Computed values

[PBEsol] Li2O (Fm-3m), Re substituting for Li, 3.85% Re: calculated widest gap near the Fermi level = 1.995 eV, calculated gap between filled and empty levels = 0.984 eV [experiment: undoped Li2O (Fm-3m): optical gap = 6.6 eV (optical absorption)]
[HSE12s] cementite-type Cr3C(010) slab, film thickness 9.9 Å (remark: doubtful: it includes the strain energy of another functional's geometry): surface energy = 3.7 J/m²
[r2SCAN] SnGe8Si3 (Cm), neutral Ge vacancy (site 6 of 8), 24-atom cell, from the pure elements (remark: doubtful: a label or description may not fit the structure that was computed): defect formation energy = 2.5 eV
[PBEsol] ordered Ba0.2Ca0.8Te0.2Se0.8 (C2/m): calculated band gap = 1.5 eV
[r2SCAN] Pt4Au (I4/m): lattice constant a = 6.345 Å, lattice constant c = 3.902 Å, density = 20.67 g/cm³, mean distance to the nearest neighbour = 2.785 Å, shortest distance between two atoms = 2.780 Å
[r2SCAN] InGa6P7 (Imm2), neutral P vacancy (site 1 of 4), 28-atom cell: mean outward shift of the defect site's first shell of neighbours = -0.172 Å, largest shift of a host atom = 0.436 Å
[r2SCAN+rVV10] Na2Li2IrO4 (C2/m): calculated band gap = 0.0 eV
[LDA] Ba5Ga(110) slab (P4/mmm), film thickness 11.7 Å: density of states within about 0.2 eV of the Fermi level = 1.237 states/eV per atom
[optB86b-vdW] plutonium(010) slab (Fddd), film thickness 12.4 Å: density of states within about 0.2 eV of the Fermi level = 2.615 states/eV per atom
[r2SCAN] CrAl2 (Cmcm), neutral vacancy on the Cr sublattice, 48 atoms/cell: density of states within about 0.4 eV of the Fermi level = 0.338 states/eV per atom, spin polarisation near the Fermi level = -2.19 %, net spin moment of the cell = 2.796 μB, largest spin moment on one atom = 2.524 μB
[HSE12s] ruthenium monoboride(10-10) slab (P6_3/mmc), film thickness 12.3 Å: density of states within about 0.2 eV of the Fermi level = 0.278 states/eV per atom
[r2SCAN] Ti6ZnBi (Pm-3), In replacing Bi, on 1 of 4 sublattice sites: substitution energy = -0.1 eV
[PBEsol+DMFT] 1:2 ordered perovskite barium cobalt tantalate: largest lasting moment of a d shell in the paramagnet = 2.850 μB, largest instantaneous moment of a d shell = 2.882 μB
[HSE06] ordered ZnS0.6Te0.4 (R3m), Bi replacing S (site 3 of 3), on 1 of 12 sublattice sites (remark: doubtful): calculated widest gap near the Fermi level = 1.171 eV, net spin moment of the cell = 0.000 μB, largest spin moment on one atom = 0.000 μB
[PBEsol] Fe4Co3, (001) film, about 10 Å thick ({100} on the underlying cubic axes): calculated band gap = 0.0 eV
[r2SCAN+rVV10] rhenium triiodide (P2_1/m), S replacing I (site 3 of 6), on 1 of 18 sublattice sites: lattice constant a = 8.739 Å, lattice constant b = 11.32 Å, lattice constant c = 9.143 Å, mean distance from the doped site to its nearest neighbour = 2.128 Å, change in volume per atom = -3.510 %